SnTiO<sub>4</sub> [Pca2<sub>1</sub>, no. 29]
functional: r²SCAN
atomic volume: 12 Å³/atom

ScHfN2 [P4/mmm]
functional: r²SCAN
atomic volume: 11 Å³/atom

Be<sub>4</sub>MgBa [P6/mmm, no. 191], non-spin-polarized
functional: r²SCAN
atomic volume: 18 Å³/atom

HfAl<sub>10</sub>Tl<sub>8</sub>Cs<sub>2</sub>Ge<sub>9</sub>O<sub>40</sub> [P1, no. 1]
functional: HSE
atomic volume: 19 Å³/atom

Ti<sub>4</sub>O<sub>6</sub>NF [Cm, no. 8]
functional: r2SCAN+U
atomic volume: 11 Å³/atom

NiMg<sub>7</sub>O<sub>8</sub> [P4/mmm, no. 123]
functional: r2SCAN+U
atomic volume: 9 Å³/atom

Be<sub>5</sub>Si<sub>2</sub>N<sub>6</sub> [Cm, no. 8], non-spin-polarized
functional: HSE
atomic volume: 8 Å³/atom

Be<sub>4</sub>Cu [R-3m, no. 166]
functional: r²SCAN
atomic volume: 9 Å³/atom

Sn2OIF [Ama2]
functional: r²SCAN
atomic volume: 23 Å³/atom

MoB<sub>2</sub>S<sub>4</sub> [P-6m2, no. 187]
functional: r2SCAN+rVV10
atomic volume: 16 Å³/atom

scandium carbodiimide [R-3c, no. 167]
functional: r²SCAN
atomic volume: 13 Å³/atom

ZrAs [Fm-3m]
functional: r²SCAN
atomic volume: 20 Å³/atom
measured: ZrAs (P63/mmc): volume 20.16 Å³/atom (diffraction)

titania-II [Pbcn, no. 60]
functional: r2SCANh
atomic volume: 10 Å³/atom
measured: TiO2 (P42/mnm): volume 10.41 Å³/atom (diffraction)

LaY2C6 [C2/m]
functional: r²SCAN
atomic volume: 15 Å³/atom

Zr<sub>3</sub>HfMg<sub>2</sub>N<sub>6</sub> [P-1, no. 2]
functional: r²SCAN
atomic volume: 11 Å³/atom

AlSnNbO6 [P42nm]
functional: SCAN
atomic volume: 11 Å³/atom

Zn2GeSiN4 [I-4]
functional: HSE
atomic volume: 11 Å³/atom

Ti5PS4 [P-6m2]
functional: GGA-PBEsol
atomic volume: 14 Å³/atom

Hf<sub>3</sub>O [R-3c, no. 167]
functional: r²SCAN
atomic volume: 17 Å³/atom

AcVO4 [P21/c]
functional: r²SCAN
atomic volume: 15 Å³/atom

dicalcium nitride [Pbcn, no. 60]
functional: r²SCAN
atomic volume: 21 Å³/atom
measured: Ca2N (R-3m): volume 24.02 Å³/atom (298 K, diffraction)

BaNiO3 [Pnma]
functional: HSE
atomic volume: 13 Å³/atom
measured: BaNiO3 (P63mc): volume 13.20 Å³/atom (diffraction)

TiLi<sub>2</sub>S<sub>3</sub> [C2/c, no. 15]
functional: r²SCAN
atomic volume: 16 Å³/atom

CoBiSe [P2<sub>1</sub>3, no. 198]
functional: r2SCAN+rVV10
atomic volume: 19 Å³/atom